{"formula": "K", "sg": "Im-3m", "xc": "LAK", "shear modulus (isotropic average) [GPa]": 1.28, "Young's modulus of a randomly oriented polycrystal [GPa]": 3.46, "ν_iso": 0.346, "elastic stiffness coefficient c11 [GPa]": 4.3, "elastic stiffness coefficient c12 [GPa]": 3.4, "elastic stiffness coefficient c13 [GPa]": 3.4, "measured": "shear modulus = 1.3 GPa (bcc), Young's modulus = 3.5 GPa (bcc, 83 K), Poisson's ratio = 0.35 (bcc), C11 = 3.7 GPa (bcc, single crystal, 298 K), C12 = 3.14 GPa (A2, single crystal, 298 K, adiabatic)"}
{"formula": "α-germanium telluride", "sg": "R3m, rhombohedral", "xc": "OFR2", "shear modulus (isotropic average) [GPa]": 30.1, "Young's modulus of a randomly oriented polycrystal [GPa]": 72.0, "ν_iso": 0.194, "elastic stiffness coefficient c11 [GPa]": 104, "elastic stiffness coefficient c12 [GPa]": 19.9, "elastic stiffness coefficient c13 [GPa]": 22.1, "measured": "shear modulus = 23.4 GPa (ultrasonic pulse-echo time of flight), Young's modulus = 58.5 GPa (rhombohedral, ceramic, 300 K, derived from ultrasonic sound velocities), Poisson's ratio = 0.27 (resonant ultrasound spectroscopy at room temperature)"}
{"formula": "intermetallic MgCu2", "sg": "Fd-3m, cubic", "xc": "DFT (PBE)", "shear modulus (isotropic average) [GPa]": 38.2, "Young's modulus of a randomly oriented polycrystal [GPa]": 101, "ν_iso": 0.319, "elastic stiffness coefficient c11 [GPa]": 132, "elastic stiffness coefficient c12 [GPa]": 73.5, "elastic stiffness coefficient c13 [GPa]": 73.5, "measured": "shear modulus = 36 GPa (Voigt average from measured stiffnesses), C11 = 125 GPa, C12 = 71.7 GPa"}
{"formula": "Na", "sg": "Im-3m", "xc": "revTPSS", "shear modulus (isotropic average) [GPa]": 2.84, "Young's modulus of a randomly oriented polycrystal [GPa]": 7.57, "ν_iso": 0.333, "elastic stiffness coefficient c11 [GPa]": 8.5, "elastic stiffness coefficient c12 [GPa]": 7.0, "elastic stiffness coefficient c13 [GPa]": 7.0, "measured": "shear modulus = 2.52 GPa (bcc), Young's modulus = 6.8 GPa (bcc), Poisson's ratio = 0.34 (bcc, 298 K), C11 = 7.39 GPa (single crystal, 299 K, low reliability), C12 = 6.2 GPa (300 K)"}